First-principles data

Calculations on Hg2SeTe4Zn3 in Imm2 with PBE+D3 yield a directionally averaged hole effective mass (harmonic mean) of 0.125 m_0.
With DFT (PBEsol), we obtain for the (100) facet of BaSn2Zn2 in P4/nmm (9.5-Å-thick slab) a mean nearest-neighbor separation of 2.858 angstrom, a slab thickness between the outermost nuclei of 7.326 angstrom and a shortest interatomic distance of 2.636 angstrom.
Calculations on the (110) facet of L10 FeNi in P4/mmm (8.9-Å-thick slab) with PET-OMat-S (machine-learned potential) yield a γ_surf of 2.5 J/m2.
With DFT (PBEsol), we obtain for the (100) facet of face-centered tetragonal indium (7.7-Å-thick slab) a γ_surf of 0.5 J/m2. In the lab, In (I4/mmm) shows a mean surface energy of 0.6 J/m².
Calculations on a sheet of MoSeTe in Pm (1-layer slab) with PBE+D3(BJ) yield a mean nearest-neighbor separation of 2.606 angstrom, a height difference Δz between the highest and lowest atoms of 10.44 angstrom, a lattice parameter a of 3.314 angstrom and a length of lattice vector b of 6.177 angstrom.
With PBE+D3(BJ), we obtain for the (11-20) surface of GaAlN2 in P3m1 (4.7 Å film) (remark: doubtful: it includes the strain energy of another functional's geometry) a γ_surf of 2.4 J/m2.
Calculations on the (11-20) facet of Mg2NiSn2Zn in R3m (4.4-Å-thick slab) with DFT-LDA yield a work function φ of 3.9 eV.
Calculations on 2H-aluminum phosphide with PET-OMat-S (machine-learned potential) yield a volume of 21 Å³ per atom.
With r²SCAN+D3(BJ), we obtain for a sheet of PtS4Sn in C2/m (1-layer slab) a mean nearest-neighbor separation of 2.423 angstrom, a height difference Δz between the highest and lowest atoms of 2.806 angstrom, a lattice parameter a of 3.594 angstrom and a length of lattice vector b of 6.206 angstrom.
With DFT (PBE), we obtain for the (001) facet of CN2Nb2V in I4/mmm (13.4-Å-thick slab) a work function φ of 3.1 eV.
Calculations on W3MoS2Se6 in P3m1 with HSE06@PBE yield a calculated widest DOS gap near the Fermi level EF of 1.031 eV and a calculated energy gap between occupied and unoccupied states of 1.031 eV.
With DFT (PBE), we obtain for the (111) surface of L12 AuCu3 in Pm-3m (10.9 Å film) a mean nearest-neighbor separation of 2.640 angstrom, a slab thickness between the outermost nuclei of 8.852 angstrom and a shortest interatomic distance of 2.602 angstrom.
Calculations on the (11-20) surface of Mg2CdZnO4 in P3m1 (8.4 Å film) with PBEsol+D3 (remark: doubtful: it includes the strain energy of another functional's geometry) yield a γ_surf of 1.4 J/m2.
With PET-MAD-S 1.6 (machine-learned potential), we obtain for a neutral vacant selenium site in a sheet of ordered GeS0.5Se0.5 (32-atom cell, chemical potentials of the pure elements) (remark: doubtful: it relaxed to a cell whose proportions differ from the given one's by over 8%) a defect formation energy of 2.3 eV.
Calculations on the (001) surface of MgTe in Fm-3m (11.9 Å film) with r2SCAN meta-GGA yield a γ_surf of 0.3 J/m2.
Calculations on a (110) film of TaNbC2 (about 11 Å thick ({100} on the underlying cubic axes), with Hf for the outermost Nb) with PW91 yield a calculated Eg of 0.0 eV.
With DFT (PBEsol), we obtain for a neutral vacant strontium site (11-fold site) in Ge3LiSr2 in Pnnm (periodic cell with 48 atoms) a D(E) averaged from about 0.4 eV below to about 0.4 eV above EF of 0.273 states/eV per atom.
With revPBE, we obtain for tin-site gallium in CaF6Sn in R-3 (substitution level 1/4) a cell spin magnetic moment of 1 μB and a highest spin moment of any atom of 0.159 μB.
Calculations on the (111) facet of body-centered cubic potassium (13.6-Å-thick slab) with RPBE yield a D(E) averaged from about 0.2 eV below to about 0.2 eV above EF of 0.934 states/eV per atom.
With PET-MAD-S 1.6 (machine-learned potential), we obtain for wurtzite indium antimonide in P6_3mc a volume of 35 Å³ per atom. When InSb (F-43m) is measured, the volume is 33.98 Å³/atom (diffraction).
With MS2, we obtain for the (110) facet of chalcopyrite copper indium diselenide in I-42d (8.2-Å-thick slab) a VBM depth below vacuum of 5.1 eV. Measurements on CuInSe2 (I-42d) find an ionisation energy of 5.65 eV (single crystal, (011) face, photoelectron spectroscopy).
Calculations on AlBNSb in R3m with DFT (PBEsol) yield a D(E) averaged from about 0.4 eV below to about 0.4 eV above EF of 0.154 states/eV per atom.
With DFT (PBE), we obtain for indium-site lead (next to 4 Sb) in As2BIn4Sb3 in Cm (substitution level 1/12) (remark: doubtful: it includes the strain energy of another functional's geometry) a substitution energy E_sub of 0.8 eV.
Calculations on the (110) facet of PtSiZr in F-43m (6.4-Å-thick slab) with DFT-LDA (remark: doubtful: it includes the strain energy of another functional's geometry) yield a γ_surf of 2.4 J/m2.
With DFT (PBEsol), we obtain for a neutral silicon-on-germanium antisite defect (next to 4 Si) in ordered Ge1.5Si1.5C in R3m (32-atom cell, chemical potentials of the pure elements) a defect formation energy of -0.2 eV.
Calculations on Sn substituting for Sb in a sheet of Sb2Se3 (1 in 14) with DFT (PBEsol) yield a work function φ of 5.1 eV.
Calculations on a neutral In-on-Al antisite (site 1 of 4) in InGaAl4N6 in P3m1 (36-atom cell) with DFT (PBEsol) yield a mean radial displacement of the defect's first coordination shell (positive outward) of 0.200 angstrom and a maximum host-atom displacement Δr_max of 0.207 angstrom.
With HSE06@PBE, we obtain for a (0001) film of SiO2 (silica) (~7 Å thick) an EA of 4.4 eV.
Calculations on the (001) facet of CdSb (cadmium antimonide) in Pbca (8.5-Å-thick slab) with r2SCAN meta-GGA yield a VBM depth below vacuum of 4.6 eV.
With r2SCAN meta-GGA, we obtain for oxygen-site nitrogen (next to 2 Ge and 1 Sn) in GeO8SiSnZr in Pm (6.25% N-doped) (remark: doubtful) a highest spin moment of any atom of 0.635 μB.
Calculations on BiSbV3 in R-3m with PET-MAD-S 1.6 (machine-learned potential) yield an elastic stiffness coefficient c11 of 193.4 GPa, an elastic stiffness coefficient c12 of 103.6 GPa, an elastic stiffness coefficient c13 of 54.90 GPa, an elastic stiffness coefficient c33 of 176.5 GPa, an elastic stiffness coefficient c44 of 13.26 GPa and a highest Γ-point phonon frequency of the simulation cell of 267.3 cm^-1.
Calculations on L21 MnNi2Sn with RPBE yield a net spin moment of 1.0 μ_B/atom. Experiment gives it a saturation moment per atom of 1.05 μB (L2_1 Heusler).